DFT results

[vdW-DF3-opt2] Ag8SnSe6 (space group Pmn21) (remark: it relaxed far from the starting structure): atomic volume = 23 Å^3/atom; vs experiment: volume 22.80 Å³/atom (diffraction)
[SCAN] tetragonal PbTiO3 (space group P4mm): atomic volume = 13 Å^3/atom; vs experiment: volume 12.68 Å³/atom (298 K, diffraction)
[r2SCAN+D4] C14 HfAl2: atomic volume = 17 Å^3/atom
[r2SCAN meta-GGA] fluorite UO2: atomic volume = 14 Å^3/atom; vs experiment: volume 13.63 Å³/atom (diffraction)
[r2SCAN+D4] ZrSnS3 (space group Pnma): atomic volume = 24 Å^3/atom; vs experiment: volume 23.63 Å³/atom (295 K, diffraction)
[revPBE] orthorhombic BeSiN2 (space group Pna2_1): atomic volume = 9 Å^3/atom; vs experiment: volume 8.36 Å³/atom (diffraction)
[r2SCAN meta-GGA] hexagonal YAlO3 (space group P63/mmc): atomic volume = 12 Å^3/atom; vs experiment: volume 12.34 Å³/atom (diffraction)
[PET-OMATPES (a learned potential that was trained on r2SCAN), at its own relaxed structure and not DFT's] AlOCl (space group Pmmn): atomic volume = 15 Å^3/atom; vs experiment: volume 16.71 Å³/atom (diffraction)